DFT results

DFT-HSE06 predicts that orthorhombic BeHg$_2$TeSe$_2$ (space group Cmc2$_1$) has an atomic volume of 26 Å3/atom.
SevenNet-0+D3(BJ) (machine-learned potential) predicts that zircon-type lutetium orthovanadate (+0.8% biaxial strain in the (001) plane) has an atomic volume of 13 Å3/atom. When unstrained LuVO4 (I41/amd) is measured, the volume is 12.80 Å³/atom (298 K, diffraction).
DFT-r2SCAN predicts that L10 CdPt has an atomic volume of 17 Å3/atom.
DFT-r2SCAN predicts that hexagonal Ti$_6$InSb$_2$ (space group P-62m) has an atomic volume of 19 Å3/atom.